crystal & symmetry & case & theory & remark & result & expt. \\
\hline
rhombohedral CsBrF$_{2}$ & R-3m & (0001) biaxial strain, ε$_{∥}$ = +1.5%, ε$_{⊥}$ = 0 & HSE & - & theoretical VBM–CBM gap 4.77 eV & - \\
O1-NiO2 & P-3m1 & -0.8% uniaxial strain along [1-100] & SevenNet-0+D3(BJ) (machine-learned potential) & - & elastic strain energy 0.360 meV/atom; uniaxial stress (+ tensile, − compressive) -1.717 GPa & - \\
monoclinic Zn$_{7}$S$_{4}$TeSe$_{2}$ & Cm & - & GGA-PBEsol & without LO-TO splitting & highest Γ-point phonon frequency 324 cm⁻¹ & - \\
tetragonal Mn$_{4}$Ce$_{4}$SiGe$_{3}$ & I4mm & - & r²SCAN & - & DOS near E$_{F}$ (about ±0.4 eV) 1.756 states/eV per atom & - \\
orthorhombic Si$_{4}$CGe$_{3}$ & Amm2 & - & r²SCAN & - & DOS near E$_{F}$ (about ±0.4 eV) 0.076 states/eV per atom & - \\
orthorhombic SrCO$_{3}$ & Imm2 & - & GGA-PBEsol & - & CBM effective mass 0.60 m_e & - \\
Ca3MgPSbI2 & Pm & - & PET-MAD-S 1.6+D3(BJ) (machine-learned potential) & - & modulus of rigidity (Hill average) 20.23 GPa; Hill-averaged Young's modulus 49.78 GPa; isotropic Poisson ratio (VRH) 0.230; longitudinal wave speed c$_{L}$ in a polycrystal 3.933 km/s; transverse elastic wave velocity in the polycrystal 2.328 km/s; Debye temperature (elastic) 245.3 K & - \\
SiGe5 & Imm2 & - & WC & - & volume per atom 22.4 Å³/atom & - \\
rhombohedral Ga$_{3}$AlMg$_{2}$O$_{8}$ & R-3m & +4.5% shear deformation between [11-20] and [1-100] & r²SCAN & - & average distance from each atom to its closest neighbor 1.948 Å; minimum first-shell distance around Al 1.928 Å; longest Al bond length in the first coordination shell 1.939 Å & - \\
orthorhombic NiRu$_{2}$Sc$_{3}$ & Cmmm & - & WC & - & DOS near E$_{F}$ (about ±0.2 eV) 0.473 states/eV per atom & - \\
Cs2K2Mg4SbAs3 & I4mm & -0.75% biaxial strain in the (001) plane & r²SCAN & - & volume per atom 30.7 Å³/atom & - \\
full-Heusler SnPd$_{2}$Ti & - & - & r²SCAN & - & lattice parameter a 6.426 Å; crystallographic density D$_{x}$ 9.499 g/cm³; average distance from each atom to its closest neighbor 2.782 Å & a = 6.335 Å (cubic MnCu2Al-type full Heusler, 300 K, powder XRD) \\
orthorhombic CrTi$_{5}$ & Cmmm & - & GGA-PBEsol & - & bulk elastic modulus 129 GPa & - \\
hexagonal Al$_{2}$GaLa$_{2}$Ge & P-6m2 & under biaxial strain of -0.5% in the (0001) plane & SevenNet-0 (machine-learned potential) & without LO-TO splitting & highest Γ-point phonon frequency 302 cm⁻¹ & - \\
α-NiS & - & - & GGA-PBEsol & without LO-TO splitting & highest Γ-point phonon frequency 290 cm⁻¹ & NiS (R3m): highest zone-centre phonon = 370 cm⁻¹ (Raman) \\
cubic HfO$_{2}$ & Pa-3 & with the lattice vectors of RuO$_{2}$ & HSE & - & theoretical lowest direct bandgap 6.448 eV & unstrained HfO2 (phase not stated): smallest direct gap = 5.9 eV \\
orthorhombic Ga$_{2}$Se$_{3}$ & - & - & MACE-MPA-0 (machine-learned potential) & - & volume per atom 26.3 Å³/atom & Ga2Se3 (Cc): volume = 24.56 Å³/atom (diffraction) \\
TiNi5 & Cmmm & -1% uniaxial strain along [001] & GGA-PBEsol & - & volume per atom 10.9 Å³/atom & - \\
monoclinic Zn$_{3}$NaKO$_{4}$ & Cm & - & PBEsol+U & - & theoretical VBM–CBM gap 1.51 eV & - \\
Nb2BP & P63/mmc & - & r²SCAN & - & enthalpy of formation -0.94 eV per atom & - \\
tetragonal Co$_{2}$ZrBa & P4/mmm & - & HSE & - & lowest q = 0 optical phonon frequency ν$_{opt}$ (minus sign if imaginary) 67.55 cm⁻¹ & - \\
beta-GaCo & - & (111) biaxial strain, ε$_{∥}$ = +3%, ε$_{⊥}$ = 0 & r²SCAN & - & lowest q = 0 optical phonon frequency ν$_{opt}$ (minus sign if imaginary) 201.0 cm⁻¹ & - \\
InGa4PAs4 & R3m & +1.5% biaxial strain in the (0001) plane & GFN1-xTB (tight binding) & - & volume per atom 24.4 Å³/atom & - \\
RbNbSe3 & Cmc21 & +2% biaxial strain in the (001) plane & SevenNet-l3i5 (machine-learned potential) & - & volume per atom 31.3 Å³/atom & - \\